{"formula": "MgBr2", "sg": "P-3m1", "xc": "DD-r²SCANH with spin-orbit coupling", "computed band gap E_g [eV]": 7.02, "measured": "band gap = 8.2 eV"}
{"formula": "KAg2SbS4", "sg": "I-42m", "xc": "DFT-HSE06", "computed band gap E_g [eV]": 1.27}
{"formula": "BrCl", "sg": "P4122", "xc": "DFT-HSE06", "computed band gap E_g [eV]": 2.69}
{"formula": "TiS3", "sg": "P21/m, monoclinic", "xc": "r²SCAN+D4", "computed band gap E_g [eV]": 0.49, "measured": "optical gap = 1.07 eV (at an unstated temperature, from the photocurrent's spectrum, on interconnected ribbons)"}
{"formula": "La3SbO6", "sg": "Cmc21", "xc": "DFT-HSE06", "computed band gap E_g [eV]": 3.60}
{"formula": "SnWO4", "sg": "P21/c", "xc": "r²SCAN+rVV10", "computed band gap E_g [eV]": 2.59, "measured": "SnWO4 (β, cubic, P213): band gap = 2.6 eV"}
{"formula": "Zn4PdO5", "sg": "P42/mmc, tetragonal", "xc": "DFT-r2SCAN", "computed band gap E_g [eV]": 0.29}
{"formula": "Na2HfSe3", "sg": "P-31m", "xc": "DFT-HSE06", "computed band gap E_g [eV]": 2.39}
{"formula": "LiBaTeF", "sg": "P4/nmm, tetragonal", "xc": "r²SCAN+rVV10", "computed band gap E_g [eV]": 3.04}
{"formula": "K3Si3B2O10Cl", "sg": "P21212, orthorhombic", "xc": "DFT-HSE06", "computed band gap E_g [eV]": 6.88}
{"formula": "K2Pb2Nb4O13", "sg": "Amm2, orthorhombic", "xc": "DFT-r2SCAN", "computed band gap E_g [eV]": 2.42}
{"formula": "Tl3BO3", "sg": "P63/m, hexagonal", "xc": "G0W0 with spin-orbit coupling", "computed band gap E_g [eV]": 2.48}
{"formula": "NaCaBO3", "sg": "C2/m", "xc": "DFT-HSE06", "computed band gap E_g [eV]": 4.77}
{"formula": "NaTlCl3", "sg": "R3, rhombohedral", "xc": "r²SCAN+rVV10", "computed band gap E_g [eV]": 1.97}
{"formula": "SrZnO2", "sg": "P3121, trigonal", "xc": "DFT-HSE06", "computed band gap E_g [eV]": 3.86, "measured": "SrZnO2 (Pnma): band gap = 3.95 eV (nanostructure, optical absorption edge)"}
{"formula": "CsLuInF7", "sg": "P4mm", "xc": "DFT-HSE06", "computed band gap E_g [eV]": 6.63}